DFT results

HfNi2Sb in P63/mmc, (10-10) surface, 3.6 Å film / r2SCAN / electronic density of states near the Fermi level (within about 0.2 eV): 1.025 states/eV per atom
tetragonal AsBr₃Y₂ in P4/mmm / PBEsol / electronic density of states near the Fermi level (within about 0.4 eV): 0.245 states/eV per atom
rhombohedral TiMoAl$_{10}$ in R-3, Ge dopant on an Al site (GeAl) (next to 9 Al and 3 Ti), 1 out of 40 / PET-OMAD-S (machine-learned potential) / substitution energy E$_{sub}$: 0.07 eV
orthorhombic PtNiGe$_2$ in Pmc2$_1$, (010) facet, film 17.9 angstroms in thickness / PBEsol / average nearest-neighbor distance: 2.389 Å / vertical distance between the film's topmost and bottommost nuclei: 16.43 Å / smallest interatomic separation: 2.359 Å
tetragonal ordered Mg$_{0.4}$Zn$_{0.6}$O in I-4m2 / r2SCAN (remark: doubtful: it includes the strain energy of another functional's geometry) / enthalpy of formation: -2.15 eV per atom
trigonal ordered Hf$_{0.25}$Zr$_{0.25}$Ti$_{0.5}$W$_2$ in P3m1, Nb dopant on a Ti site (NbTi) (next to 1 Hf, 3 Ti and 12 W), 25% Nb-doped / r2SCAN / electronic density of states near the Fermi level (within about 0.4 eV): 0.508 states/eV per atom
trigonal ScGe$_2$SbS$_5$ in P3m1, 2D form, 2-layer stack / rev-vdW-DF2 (remark: doubtful) / E$_{vac}$ − E$_{CBM}$: 6.61 eV
wurtzite InAs in P6$_3$mc, (11-20) facet, film 8.5 angstroms in thickness / PET-OMAD-S (machine-learned potential) / γ$_{surf}$: 0.47 J/m2 [expt.: InAs (F-43m): surface energy 0.43 J/m² (single crystal, (110) face, indentation)]
HfTiC2 in P4/mmm, (110) surface, 4.5 Å film / PBEsol / average nearest-neighbor distance: 2.131 Å / vertical distance between the film's topmost and bottommost nuclei: 2.251 Å / smallest interatomic separation: 2.026 Å
tetragonal Al$_3$PAs$_2$ in I-4m2 / r2SCAN / unit-cell parameter a: 3.967 Å / c-axis length: 16.81 Å
hexagonal AlBNSb in P-6m2 / PBE+D3(BJ) (remark: doubtful: the gap is so narrow that the bands may be crossed or inverted) / theoretical bandgap energy: 0.02 eV
monoclinic Ge$_2$Bi$_2$S$_5$ in Cm / r2SCAN / cell volume per atom: 25.4 Å3/atom
half-Heusler NbCoSn / PBEsol / unit-cell parameter a: 5.891 Å / density: 8.790 g/cm³ / average nearest-neighbor distance: 2.551 Å / smallest interatomic separation: 2.551 Å [expt.: a = 5.947 Å (diffraction), density 8.51 g/cm³ (half-Heusler, polycrystal, 99.86% dense, spark plasma sintered, Archimedes)]
W2Mo2Te5SSe2 in Cm, Sb substituting for Te (site 4 of 5), 1 in 10 / r2SCAN+rVV10 / substitution energy E$_{sub}$: 1.28 eV
monoclinic ordered In$_{0.5}$Ga$_{0.5}$As$_{0.25}$P$_{0.75}$ in Pm / PBE / theoretical bandgap energy: 0.53 eV
FeB in Cmcm, (001) surface, 4.4 Å film / LDA / work function Φ: 5.33 eV [expt.: FeB (Pnma): work function 3.6 eV]
Ti2CN in Pmm2 / PBEsol (remark: doubtful) / electronic density of states near the Fermi level (within about 0.4 eV): 0.653 states/eV per atom
trigonal ordered GaTe$_{0.25}$Se$_{0.75}$ in P3m1, neutral vacant Ga site (VGa) (site 4 of 4), 32 atoms per supercell, pure elements as reference / r2SCAN+rVV10 (remark: doubtful: it includes the strain energy of another functional's geometry) / formation enthalpy: 2.64 eV
monoclinic HfVO$_4$ in Pc / PET-OMat-S (machine-learned potential) / incompressibility: 203 GPa
tetragonal NbTiO$_4$ in I-4m2, (100) facet, film 3.9 angstroms in thickness / PBE / electronic density of states near the Fermi level (within about 0.2 eV): 0.375 states/eV per atom
tetragonal ordered Hf$_{0.25}$Ti$_{0.25}$Zr$_{0.5}$O$_2$ in P-42m / PBE / theoretical bandgap energy: 3.35 eV
hexagonal Na$_3$Sb in P6$_3$/mmc / r2SCAN / cell volume per atom: 29.0 Å3/atom [expt.: volume 29.48 Å³/atom (diffraction)]
rhombohedral ordered Sn$_{0.25}$Si$_{0.25}$Ge$_{0.5}$ in R3m, B dopant on a Si site (BSi), 1 out of 7 / PET-MAD-S 1.6 (machine-learned potential) / substitution energy E$_{sub}$: 1.07 eV
triclinic MgH$_2$WO$_5$ in P-1 / PBE0@PBE / theoretical bandgap energy: 7.19 eV
PtPdNi2Si4 in Pm, Au substituting for Pt, 1 in 4 / SevenNet-l3i5 (machine-learned potential) / substitution energy E$_{sub}$: 1.97 eV
InGa2AlAs4 in R3m, (11-20) surface, 6.2 Å film / PBE / theoretical smallest direct gap: 0.665 eV
monoclinic ordered NiGe$_{0.5}$Si$_{0.5}$ in P2$_1$/m, (010) facet, film 5.1 angstroms in thickness / PBEsol / electronic density of states near the Fermi level (within about 0.2 eV): 0.505 states/eV per atom
BaSrZrTiO6 in F-43m / PBEsol / enthalpy of formation: -3.33 eV per atom
orthorhombic ZrO$_2$ in Pca2$_1$, neutral vacant O site (VO) (3-fold site), 24-atom simulation cell / PBE0 / theoretical widest DOS gap near the Fermi level E$_F$: 3.409 eV / theoretical energy gap between occupied and unoccupied states: 2.414 eV [expt.: undoped ZrO2 (phase not stated): band gap 5.8 eV]
hexagonal NaMo$_3$Se$_3$ in P6$_3$/m / r2SCAN (remark: doubtful: it includes the strain energy of another functional's geometry) / enthalpy of formation: -0.74 eV per atom
tetragonal Ti$_3$CrN$_4$ in P4/mmm, B dopant on a N site (BN) (next to 6 Ti), 1 out of 16 / r2SCAN / substitution energy E$_{sub}$: 2.70 eV
wurtzite HgTe in P63mc, (10-10) surface, 12.0 Å film / PBE / theoretical smallest direct gap: 0.382 eV [expt.: bulk HgTe (zincblende, F-43m): band gap 0.0 eV (298 K, zero-gap, direct)]